Calculated properties

At the optB88-vdW level, TiSn3S4Te4 in #12 shows an average volume per atom of 28.9 Å3/atom. According to GGA-PBE, SnSiO4 in #65 has an average volume per atom of 10.3 Å3/atom. At the MACE-MPA-0 (machine-learned potential) level, TiP in Fm-3m shows an average volume per atom of 15.0 Å3/atom. According to GGA-PBE, Hf2NbMoN4 in #187 has an average volume per atom of 11.1 Å3/atom. At the PET-MAD-S 1.6 (machine-learned potential) level, Si4Ge3C in #215 shows an average volume per atom of 18.0 Å3/atom. According to r²SCAN, Ti in Im-3m has an average volume per atom of 17.2 Å3/atom. When Ti (Im-3m) is measured, the volume is 17.68 Å³/atom (298 K, diffraction). At the PET-OMat-S (machine-learned potential) level, GeSiO4 in #113 (under biaxial strain of +2.4% in the (100) plane) shows an average volume per atom of 9.1 Å3/atom. According to r²SCAN, FeSi-type RuSi in P213 has an average volume per atom of 13.0 Å3/atom. At the r²SCAN level, L12 ZrIr3 in #221 shows an average volume per atom of 15.5 Å3/atom. In experiments on it, the volume is 15.33 Å³/atom (diffraction). According to PET-OMat-S (machine-learned potential), GaAl2Sb3 in #156 has an average volume per atom of 30.2 Å3/atom. According to LDA, rock-salt RbF in #225 has an average volume per atom of 20.4 Å3/atom. Experimentally, it has a volume of 22.43 Å³/atom (diffraction). According to r²SCAN, KYS2 in R-3m has an average volume per atom of 25.9 Å3/atom. When it is measured, the volume is 25.54 Å³/atom (293 K, diffraction). At the r²SCAN level, In2BiSe4 in #126 shows an average volume per atom of 31.3 Å3/atom. At the GGA-PBEsol level, TaRePb2Si2 in #12 shows an average volume per atom of 17.7 Å3/atom. According to GGA-PBE, LiI in P63mc has an average volume per atom of 33.4 Å3/atom. In experiments on LiI (Fm-3m), the volume is 27.00 Å³/atom (diffraction). According to GGA-PBE, Li3PSeS3 in #8 has an average volume per atom of 20.7 Å3/atom. At the GGA-PBE level, YScO3 in #194 (under biaxial strain of +1.2% in the (10-10) plane) shows an average volume per atom of 13.9 Å3/atom. At the SevenNet-0 (machine-learned potential) level, Ba2ZrNbO6 in #123 shows an average volume per atom of 14.9 Å3/atom. At the PET-OMat-S (machine-learned potential) level, Fe2PtCo in #47 shows an average volume per atom of 12.7 Å3/atom. At the LDA level, Y4As2S3 in #187 shows an average volume per atom of 24.0 Å3/atom. At the GGA-PBE level, Ga4AlPSb4 in #8 shows an average volume per atom of 28.0 Å3/atom. At the GFN1-xTB (tight binding) level, WMoSSe3 in Cm shows an average volume per atom of 18.6 Å3/atom. At the PET-OMAD-S (machine-learned potential) level, ZrW5N6 in #162 shows an average volume per atom of 10.3 Å3/atom. According to GGA-PBE, TiWRh4 in #216 has an average volume per atom of 15.3 Å3/atom.